Computed values

formula, symmetry, case, functional, calculated VBM–CBM gap [eV], lab value
BaCuNiAs₂ (barium copper nickel arsenide), "I-4m2, No. 119", "(100)-oriented surface, 4.2-Å-thick slab", DFT-PBE, 0.00, -
InAlSb2, P3m1, -, HSE06@PBE, 1.07, -
Sb₂SeTe₂, "R3m, No. 160", -, HSE06@PBE, 0.23, "Sb2SeTe2 (alloy, R-3m): band gap = 0.42 eV (98 K, FTIR)"
WMo₃Se₈ (tungsten molybdenum selenide), "Pmm2, No. 25", -, rev-vdW-DF2, 0.83, -